Q: What does SevenNet-0+D3(BJ) (machine-learned potential) give for α-GaPO4 in P3121?
A: The volume is 13.0 Å³/atom.
Measurements on GaPO4 (P3121) find a volume of 12.60 Å³/atom (173 K, diffraction).

Q: What does PBEsol give for a WMo2(001) slab in Fmmm (20.0 Å film)?
A: The density of states within about 0.2 eV of the Fermi level is 0.716 states/eV per atom.